Calculated properties

- Sr₂CuWO₆ in Fm3̄m: PET-OMAD-S (machine-learned potential) average volume per atom 12.3 Å3/atom [experiment: Sr2CuWO6 (I4/m): volume 12.32 Å³/atom (diffraction)]
- BaSnF6 in P2/m: DFT-PBE average volume per atom 16.9 Å3/atom
- MnCoPtNi in Pmm2, under biaxial strain of +1% in the (100) plane: SevenNet-0 (machine-learned potential) average volume per atom 12.4 Å3/atom
- AgAuSe in P6₃/mmc: DFT-PBEsol average volume per atom 19.0 Å3/atom
- RhCuAl₄ in I422: AM05 average volume per atom 14.8 Å3/atom
- RuPtNi₂Ge₄ in Pm, under biaxial strain of -1.2% in the (001) plane: MACE-MPA-0 (machine-learned potential) average volume per atom 14.9 Å3/atom
- Sr₃LaV₂O₉ in P6₃/mmc: PBE+U average volume per atom 14.8 Å3/atom
- Sc₂O₃ in R3̄c, -3% strain applied along the [11̄00] axis: PET-OMat-S (machine-learned potential) average volume per atom 11.8 Å3/atom [experiment: unstrained Sc2O3 (Ia-3): volume 11.96 Å³/atom (diffraction)]
- LiGaVS4 in Imma, +1% biaxial strain in the (100) plane: SevenNet-l3i5 (machine-learned potential) average volume per atom 18.9 Å3/atom
- TaSi₃C₂Ge₂ in P3m1: GFN1-xTB (tight binding) average volume per atom 15.3 Å3/atom
- Pd₂NiAg₂Cu₇ in Pmm2: r²SCAN+rVV10 average volume per atom 12.8 Å3/atom
- HgCl in I4/mmm: r²SCAN+D3(BJ) average volume per atom 27.2 Å3/atom [experiment: volume 27.35 Å³/atom (diffraction)]